Calculated properties

wolframite-type ScNbO4 in P2/c, temperature: 300, mass of: Nb, mass: 45.0; Boltzmann equation in r2SCAN, with Nb's mass set to 45; share of the lattice thermal conductivity that is tunnelling between modes at 300 K by the Boltzmann equation in r2SCAN, with one element's mass changed: 6.00 %; share of the heat-carrying phonons' scattering that is by four-phonon collisions at 300 K by the Boltzmann equation in r2SCAN, with one element's mass changed: 4.1 %; free path beyond which half of the heat is carried at 300 K by the Boltzmann equation in r2SCAN, with one element's mass changed: 20.3 nm; lattice thermal conductivity along a at 300 K by the Boltzmann equation in r2SCAN, with one element's mass changed: 9.60 W/(m K); lattice thermal conductivity along b at 300 K by the Boltzmann equation in r2SCAN, with one element's mass changed: 6.57 W/(m K); lattice thermal conductivity along c at 300 K by the Boltzmann equation in r2SCAN, with one element's mass changed: 11.38 W/(m K)
La5Sb4Te in Immm, (001) surface plane; r2SCAN+rVV10; surface energy: 0.89 J/m²
Zn3SeS2 in Cc; HSE06 hybrid DFT; net moment: 0.00 μB per atom
MnCu2Se4 in Imma; phonons alone in PBEsol, with the spins held in order, at 300 K; phonon-limited mean free path of electrons at 300 K: 4.2 nm; phonon-limited resistivity at 300 K: 55.79 μΩ cm
rock salt indium monotelluride; DFT (PBEsol); net moment: 0.00 μB per atom
BiGeTe3 in P-31m; r2SCAN+rVV10; energy of formation: -0.19 eV per atom
Sc3Te2Se2 in C2/m; r2SCAN meta-GGA; density: 5.05 g/cm³; energy above competing phases: 44 meV/atom; cohesive energy: 4.76 eV/atom; states at Fermi level: 0.43 per eV per atom
sodium metasilicate in Cmc21; HSEsol; calculated band gap: 5.72 eV
GaSbO4 in Cmmm; HSE06 hybrid DFT; net moment: 0.00 μB per atom
yttrium oxytelluride in I4/mmm; r2SCAN with independent particles and HSE06's gap, where absorption reaches 1 per μm (remark: by direct transitions alone, 1.40 eV above the indirect gap); photon energy at which absorption reaches 1 per μm: 3.05 eV
Al6Sr4O13 in I-43m; r2SCAN+rVV10; bulk modulus: 94 GPa
scheelite-type CaMoO4 in I41/a, no spin; r2SCAN meta-GGA; calculated band gap: 3.81 eV [observed: CaMoO4 (I41/a): band gap 4.76 eV (single crystal, optical absorption edge)]
Co20Mn3B6 in Fm-3m; r2SCAN meta-GGA; share of the positive part of the expansion at 300 K that modes with a negative Grüneisen parameter cancel, by r2SCAN: 0.00 %; mean linear thermal expansion at 300 K in the full quasi-harmonic approximation by r2SCAN: 13.8 10⁻⁶/K
K3AuO in Pm-3m, (110) surface; r2SCAN meta-GGA; surface energy: 0.32 J/m²
GaScZnO4 in R3m; G0W0@r2SCAN; calculated least direct gap by G0W0, before the exciton: 4.80 eV
cubic spinel cadmium indate; HSE06 hybrid DFT; lattice thermal conductivity in its best direction at 300 K by the Boltzmann equation in HSE06: 17.23 W/(m K)
AgCaSr in P21/c; r2SCAN, from the optical spectrum; plasma energy of the free electrons: 3.05 eV
Sn2In6Pd in C2, (001) surface plane; r2SCAN+rVV10; surface energy: 0.63 J/m²
DyCl3 in Cmcm; r2SCAN+rVV10; energy of formation: -2.70 eV per atom [observed: formation enthalpy -977 kJ/mol (γ, PuBr3 type, 298 K)]
InZnAg3 in P213; DFT (PBEsol); shear modulus: 20 GPa; Young's modulus: 57 GPa
Nb3Te in Pm-3n; the bands' velocities (r2SCAN, with PBEsol's spin-orbit correction); plasma energy in r2SCAN, with any correction for spin-orbit coupling: 4.53 eV
L10 PtPd; r2SCAN+rVV10; volume: 14.9 Å³ per atom
IrAc6O12 in R-3; r2SCAN meta-GGA; energy of formation: -3.07 eV per atom
TaBi3O7 in P-1; r2SCAN+rVV10; shear modulus: 34 GPa; Young's modulus: 85 GPa